Computed values

Au2TeSe [Cm] | r2SCAN+rVV10 | reflectance at a wavelength of 450 nm 49 % | reflectance at a wavelength of 550 nm 50 % | reflectance at a wavelength of 633 nm 51 % | reflectance at a wavelength of 650 nm 51 %
PrCuPb [No. 194] | DFT (r2SCAN) | mean net atomic charge of Pr from Bader analysis 1.51 e | mean net atomic charge of Cu from Bader analysis -0.40 e | mean net atomic charge of Pb from Bader analysis -1.11 e
Ca3Ce2ThN6 [C2/m] | DFT (r2SCAN) | single-crystal elastic constant C44 60.2 GPa | single-crystal elastic constant C55 83.0 GPa | single-crystal elastic constant C66 86.0 GPa | single-crystal elastic constant C15 3.4 GPa | single-crystal elastic constant C25 14.6 GPa | single-crystal elastic constant C35 21.2 GPa
Ba3Lu2Zn5O11 [No. 216] | DFT (r2SCAN) | V/N 14.5 Å^3/atom; vs lab value: volume 14.49 Å³/atom (diffraction)
HfSbAs [P4/nmm] | DFT (r2SCAN) | electric field gradient Vzz at Hf -7.17 ×10²¹ V/m² | η of the EFG at Hf 0.00 | Hf quadrupolar coupling constant CQ (absolute value) 584 MHz | Hf NQR frequency ν_NQR (highest line) 125 MHz | electric field gradient Vzz at Sb 6.05 ×10²¹ V/m² | η of the EFG at Sb 0.00
Ba6N3H2Cl [P-3m1] | hybrid DFT (HSE06) | computed smallest direct band-gap energy Eg,dir 1.94 eV | computed band gap with SOC 1.93 eV
Ta10TeSe3 [No. 99] | r2SCAN+rVV10 | position of the reflectivity dip 420 nm | reflectance at the dip 41 %
Ra3Si6O12N2 [No. 147] | DFT (r2SCAN) | mean net atomic charge of Ra from Bader analysis 1.70 e | mean net atomic charge of Si from Bader analysis 3.29 e | mean net atomic charge of O from Bader analysis -1.67 e | mean net atomic charge of N from Bader analysis -2.41 e
Zr3Ir2PtZn3 [No. 189] | DFT (r2SCAN) | unscreened Drude plasma energy 3.82 eV | minimum unscreened plasma energy over polarizations 3.09 eV | first (lowest) plasmon energy 13.60 eV | solar-weighted absorptance of an optically thick sample 41 % | daylight transmission at 10 nm thickness 21 % | hyperbolic bandwidth 0.00 eV
AgIn7 [No. 225] | DFT (r2SCAN) | computed electronic band gap 0.00 eV
RbAgS [Cmcm] | r2SCAN+rVV10 shifted to the HSE06 gap | refractive index na at 589 nm 2.01 | b-axis refractive index at 589 nm 2.25 | n (E ∥ c, λ = 589 nm) 2.28
InF3 [No. 62] | DFT (r2SCAN) | In 5s electron count per atom (filled states) 0.4 | occupied In 5s band center relative to the valence band maximum -4.40 eV | In 5p electron count per atom (filled states) 0.5 | occupied In 5p band center relative to the valence band maximum -2.77 eV | F 2p electron count per atom (filled states) 5.6 | occupied F 2p band center relative to the valence band maximum -1.58 eV
C19H11N3 [No. 2] | r2SCAN+rVV10 shifted to the HSE06 gap | RI at 589 nm (vibration direction 48° from b) 1.73 | refractive index at 589 nm at 22° to the c axis 1.89 | RI at 589 nm (vibration direction 42° from b) 3.15
Sr2MnScO6 [No. 225] | r2SCAN+U | mean atoms-in-molecules (AIM) basin volume for Sr 15.9 Å3 | mean atoms-in-molecules (AIM) basin volume for Mn 6.3 Å3 | mean atoms-in-molecules (AIM) basin volume for Sc 7.8 Å3 | mean atoms-in-molecules (AIM) basin volume for O 12.7 Å3
MoRhPd2 [No. 99] | DFT (r2SCAN) | bulk modulus B 219 GPa
HfPd4Al3 [No. 166] | DFT (r2SCAN) | Hf 5d projected DOS at the Fermi level (states/eV per Hf atom) 1.07 | Pd 4d projected DOS at the Fermi level (states/eV per Pd atom) 0.23 | Al 3p projected DOS at the Fermi level (states/eV per Al atom) 0.34
Pd5Au2Bi [I4/mmm] | DFT (r2SCAN) | real dielectric function ε1(633 nm) -9.0 | imaginary permittivity ε″ at 633 nm 24
PbHS [No. 14] | r2SCAN shifted to the HSE06 gap + SOC | static refractive index n(0) 2.90 | high-frequency relative permittivity 8.39 | index of refraction at 589 nm 3.66 | long-wavelength refractive-index anisotropy 0.715 | Δn at 589 nm 1.525 | direct absorption onset at α = 1 μm⁻¹ 1.97 eV
Na2CeUS4 [No. 10] | DFT (r2SCAN) | Ce 5d electron count per atom (filled states) 1.7 | Ce 4f electron count per atom (filled states) 1.2 | occupied Ce 4f band center relative to the valence band maximum -0.70 eV | U 6d electron count per atom (filled states) 2.0 | U 5f electron count per atom (filled states) 3.1 | occupied U 5f band center relative to the valence band maximum -0.60 eV
Cs2LiP [No. 63] | r2SCAN+rVV10 | V/N 34.3 Å^3/atom
K4US5 [No. 79] | r2SCAN+rVV10 | V/N 28.3 Å^3/atom
YScAgIn [No. 216] | DFT (r2SCAN) | single-crystal elastic constant C11 105 GPa | single-crystal elastic constant C12 58.2 GPa | single-crystal elastic constant C44 42.0 GPa
Ni2ZnGe2 [No. 164] | DFT (r2SCAN) | minimum Ni–Ge interatomic distance 2.35 Å | minimum Ni–Zn interatomic distance 2.48 Å
Sr5OS4 [I4] | r2SCAN+rVV10 | density of states effective mass for electrons 1.1 m₀ | conduction band effective density of states Nc at 300 K 2.8e+19 cm^-3 | E_CB2 − E_CB1 0.49 eV | hole mass 1.0 m₀ | mdh* 2.0 m₀ | 300 K effective density of valence-band states NV 7.1e+19 cm^-3